* PbSi5Ge4C2 (Cm, no. 8): DFT-PBEsol theoretical band-gap energy 0.00 eV
* tantalum niobium chromium nitride Ta2NbCr3N6 (P31m, no. 157): DFT-PBEsol theoretical band-gap energy 0.00 eV
* rutile-type silicon(IV) oxide, (0 0 1)-oriented surface, film thickness 8.1 Å: HSE06@PBE theoretical band-gap energy 4.55 eV; vs expt.: bulk SiO2 (P42/mnm): optical gap = 8.75 eV (single crystal, 290 K, optical absorption threshold)
* fluorite CdF2 (Fm-3m): DFT-PBEsol theoretical band-gap energy 2.89 eV; vs expt.: band gap = 8.0 eV (cubic fluorite)
* TiWSi4 (Amm2), (010) surface, 5.0 Å film: RPBE theoretical band-gap energy 0.00 eV
* lanthanum gold oxide LaAuO2 (R-3m, no. 166), (11-20)-oriented surface, film thickness 7.8 Å: MS2 theoretical band-gap energy 2.61 eV
* neighborite (sodium magnesium trifluoride), (0 0 1)-oriented surface, film thickness 5.3 Å: DFT-r2SCAN theoretical band-gap energy 6.55 eV
* GeGaSbTe4 (R3m), sheet, 2 layers: DFT-r2SCAN theoretical band-gap energy 0.00 eV
* indium bismuth gallium oxide InBi2GaO6 (R3, no. 146): HSE06@PBE theoretical band-gap energy 4.19 eV
* Cu (Fm-3m), (111) surface, 12.3 Å film: DFT-PBEsol theoretical band-gap energy 0.00 eV; vs expt.: bulk Cu (Fm-3m): band gap = 0 eV (a metal, no gap)
* zirconium titanium sulfide ZrTiS6 (Pm, no. 6): GW (G0W0 from PBE) theoretical band-gap energy 1.48 eV
* scandium indium nitride Sc3InN4 (P-43m, no. 215): PBE0 theoretical band-gap energy 4.03 eV
* FeB-type PtY: r2SCAN+rVV10 theoretical band-gap energy 0.00 eV
* GeSi2 (C2/m, no. 12), (0 0 1)-oriented surface, H-passivated thin film, t = 19.2 Å: HSE06@PBE theoretical band-gap energy 1.38 eV
* 1T-TiSe2 (P-3m1): r2SCAN+D3(BJ)-ATM theoretical band-gap energy 0.00 eV; vs expt.: band gap = 0.07 eV
* NiCoGeSi (Pmn2_1, no. 31), (0 1 0)-oriented surface, film thickness 5.3 Å: DFT-r2SCAN theoretical band-gap energy 0.00 eV